LDA predicts that rhombohedral AlGaIn2N4 [R3m] has a volume of 13 Å³ per atom.

PBE predicts that PbSi5Ge6 [P3m1] has a volume of 23 Å³ per atom.

MACE-MPA-0 (machine-learned potential) predicts that SnSi5C6 [Pm] has a volume of 11 Å³ per atom.

MACE-MPA-0 (machine-learned potential) gives hexagonal Sn3Sb4 [P6_3/m] (at 3 GPa) a volume of 26 Å³ per atom.

PET-OMat-S (machine-learned potential) gives NiAs-type MnSe [P6_3/mmc] (+2% biaxial strain in the (0001) plane) a volume of 20 Å³ per atom. In the lab, unstrained MnSe (P63mc) shows a volume of 24.70 Å³/atom (diffraction).

RPBE+U predicts that trigonal MgCdSSe [P3m1] has a volume of 27 Å³ per atom.

PET-MAD-S 1.6 (machine-learned potential) predicts that rhombohedral Ag3LiH4F8 [R-3m] (at 1.5 GPa) has a volume of 12 Å³ per atom.

PET-OMAD-S (machine-learned potential) gives tetragonal AlGa2ScN4 [P-42m] (+0.5% biaxial strain in the (001) plane) a volume of 12 Å³ per atom.